According to r2SCAN meta-GGA, cubic MoTi3 in No. 225 has a volume of 17 Å^3/atom.
According to DFT (PBE), monoclinic PbCl4 in No. 14 has a volume of 33 Å^3/atom. In experiments on PbCl4 (C2/c), the volume is 30.40 Å³/atom (150 K, diffraction).
According to HSE06 hybrid DFT, rhombohedral PdLiF3 in No. 161 has a volume of 12 Å^3/atom.
At the DFT (PBE) level, hexagonal MoVN2 in No. 194 shows a bulk modulus B of 343 GPa.
At the r2SCAN+rVV10 level, orthorhombic InBa2S3Cl in No. 38 shows a magnetization M of 0.0 μ_B/atom.
According to r2SCAN+rVV10, orthorhombic SnGaCsTe4 in No. 23 has a calculated minimum direct band gap of 1.00 eV.
At the r2SCAN's bands with HSE06's correction to the gap (with spin-orbit coupling) level, Cs2CuSb in Cmcm (temperature: 300, doping: 20) shows a calculated band gap with SOC (negative for band overlap) of 1.82 eV.
At the PBEsol+DMFT at 600 K with a fixed double counting, paramagnetic level, tetragonal AlTi5Sb2 in No. 140 shows a DMFT gap in the paramagnetic phase of 0.0 eV, a mass renormalisation factor within DMFT of 1.3, a linear specific-heat coefficient γ (DMFT, per f.u.) of 17.2 mJ/(mol K²), a largest DMFT instantaneous on-site magnetic moment (z component) of 1.68 Bohr magnetons and a largest long-lived local moment along one axis in paramagnetic DMFT of 0.2 Bohr magnetons.
According to r2SCAN+U, monoclinic VMnF5 in No. 15 has a volume of 13 Å^3/atom.
According to r2SCAN meta-GGA, Cu3MnFeS4 in F-43m has a formation energy per atom of -0.5 eV atom⁻¹.
According to DFT (PBE), orthorhombic AlLaCsAsTe2 in No. 63 has a formation energy per atom of -1.1 eV atom⁻¹.
According to r2SCAN meta-GGA, AgGdO2 in R-3m has a calculated minimum direct band gap of 3.01 eV.
According to r2SCAN meta-GGA, hexagonal Fe6HfP4 in No. 187 has a maximum magnetic moment on an individual atom of 2.08 Bohr magnetons, a saturation magnetic polarisation Js of 0.00 T, a spin polarization ratio at the Fermi energy (absolute value) of 0.0 % and a lowest energy among non-FM spin configurations, referenced to FM of -85 meV per magnetic atom.
According to r2SCAN meta-GGA, cubic ReRb2F6 in No. 225 has a formation energy per atom of -2.8 eV atom⁻¹.
According to DFT (PBE), cubic HfFeTe in No. 216 has a mass density of 10.80 g/cm^3, a ΔE vs. competing phases of 143 meV/atom and a cohesive energy Ec of 5.02 eV atom⁻¹.
At the HSE06 hybrid DFT level, Cs2SiSe4 in C2/m shows a calculated minimum direct band gap of 2.97 eV.
At the r2SCAN meta-GGA level, GdTe3 in Cmcm shows a mass density of 7.17 g/cm^3.
According to HSE06 hybrid DFT, hexagonal Cs3NiC3N3 in No. 189 has a calculated band gap Eg of 2.4 eV.
According to r2SCAN meta-GGA, La4NpN5 in I4/mmm has a formation energy per atom of -1.5 eV atom⁻¹.
At the r2SCAN+U level, tetragonal ScMnKF6 in No. 129 shows a formation energy per atom of -3.6 eV atom⁻¹.
At the DFT (PBE) level, tetragonal PdMn2 in No. 139 shows a volume of 14 Å^3/atom.
According to r2SCAN meta-GGA, rhombohedral Ru3FeCe2 in No. 166 has a formation energy per atom of -0.3 eV atom⁻¹.
At the r2SCAN meta-GGA level, NdMn4Al8 in I4/mmm (remark: 4f moments left out) shows a maximum magnetic moment on an individual atom of 2.86 Bohr magnetons, a saturation magnetic polarisation Js of 0.00 T, a spin polarization ratio at the Fermi energy (absolute value) of 0.0 % and a lowest energy among non-FM spin configurations, referenced to FM of -8 meV per magnetic atom.
According to r2SCAN meta-GGA, tetragonal Ru2SrAs2 in No. 139 has a shear modulus μ of 43 GPa and an elastic modulus (E) of 109 GPa.